Calculated properties

[PET-MAD-S 1.6 (machine-learned potential)] Ac2 I1 N1 Se1 (C2/m): bulk modulus B = 39 GPa
[DFT-PBEsol] Nb-Au compound Nb4Au3 (P6/mmm), fixed Nb4Cu3 cell: lowest optical phonon frequency at Γ (imaginary shown as negative) = 46.30 cm⁻¹
[SevenNet-0 (machine-learned potential)] Al3 As6 Ga4 P1 (R3m), uniaxial strain ∥ [0001]: +1.5%: mean atomic volume = 23 Å³ per atom
[DFT-r2SCAN] ordered Si0.2Ge0.8 (R3m): mean atomic volume = 22 Å³ per atom
[DFT-PBEsol] scandium lithium selenide (ScLiSe2) (P-3m1): Debye temperature (elastic) = 340.2 K
[SCAN+rVV10] barium rhodium silicide (BaRh2Si) (R-3m): mean density of states in a window of roughly ±0.2 eV centred on EF = 0.413 states/eV per atom, average Fermi velocity = 4.548 10⁵ m/s
[RS-DDH] potassium scandium selenide (KScSe2) (R3m): calculated E_gap = 2.6 eV
[EAM (force field)] Co-Pd-Ni compound CoPdNi4 (P3m1), uniaxial strain ∥ [11-20]: +2.4%: ΔE vs. the undeformed cell = 3.298 meV per atom, tension-positive uniaxial stress = 3.501 GPa
[DFT-PBEsol] Ge2 Se1 Te1 Zr2 (P4mm): calculated E_gap = 0.0 eV
[DFT-PBEsol] cesium lead zinc telluride (Cs2PbZn2Te4) (C2/m): Hill shear modulus = 13.20 GPa, aggregate Young's modulus Y (VRH) = 33.09 GPa, Poisson's ratio (Voigt–Reuss–Hill average) = 0.253, longitudinal acoustic velocity (polycrystalline average) = 2.619 km/s, polycrystalline transverse sound velocity = 1.505 km/s
[DFT-PBEsol] rubidium potassium zirconium fluoride (RbKZrF6) (P312) (remark: without LO-TO splitting): maximum zone-center phonon frequency (no LO-TO splitting) = 559 cm⁻¹
[DFT (LDA)] Mn2OsSi (Pmmm), +2.4% biaxial strain in the (100) plane, other dimensions held (remark: doubtful): net magnetization = 0.5 μB per atom
[DFT-PBEsol] AuBPAs (Pmm2): Poisson's ratio (Voigt–Reuss–Hill average) = 0.280, longitudinal acoustic velocity (polycrystalline average) = 5.033 km/s, polycrystalline transverse sound velocity = 2.783 km/s, Debye temperature (elastic) = 365.9 K
[DFT-PBEsol] Sr2ThLi2S5 (C2/m) (remark: without LO-TO splitting): maximum zone-center phonon frequency (no LO-TO splitting) = 408 cm⁻¹
[DFT-HSE06] As1 B2 P1 (I-42d), +0.8% isotropic strain within the (100) plane: calculated lowest direct band-gap energy E_dir = 2.088 eV
[DD-RSH-CAM] silver lanthanum fluoride (AgLaF4) (P4/mmm): calculated E_gap = 7.8 eV
[PET-OMat-S (machine-learned potential)] iron cobalt germanide (Fe3Co4Ge) (P4/mmm) (remark: without LO-TO splitting): maximum zone-center phonon frequency (no LO-TO splitting) = 284 cm⁻¹
[DFT-PBEsol] HgZn5Te6 (P3m1): ΔHf = -0.3 eV per atom
[WC] Hf1 O4 Si1 (I41/amd), +2% isotropic strain within the (100) plane: mean atomic volume = 11 Å³ per atom; vs experiment: unstrained Hf1 O4 Si1 (I41/amd): volume 10.73 Å³/atom (diffraction)
[DFT-r2SCAN] ordered InP0.8Sb0.2 (I-4m2), -2% isotropic strain within the (001) plane: cell parameter a = 4.186 angstrom, unit-cell edge length c = 30.77 angstrom, calculated density = 5.050 g/cm³, mean distance to the closest neighbouring atom = 2.580 angstrom, distance from antimony to the closest atom in its first coordination shell = 2.756 angstrom, maximum distance from Sb to its first-shell neighbors = 2.756 angstrom
[PET-OMat-S (machine-learned potential)] Ca4 Cl1 I1 P2 (R-3m): lowest optical phonon frequency at Γ (imaginary shown as negative) = 45.46 cm⁻¹
[DFT-PBEsol] V-Zn-Fe compound V2Zn5Fe (C222), fixed V2AlZn5 cell (remark: doubtful): net magnetization = 0.0 μB per atom
[SOGGA] Mg2 S2 Se3 Zn3 (R3m): conduction-band effective mass = 0.15 mₑ
[DFT-r2SCAN] francium gallium oxide (FrGaO2) (I-42d): conduction-band effective mass = 0.28 mₑ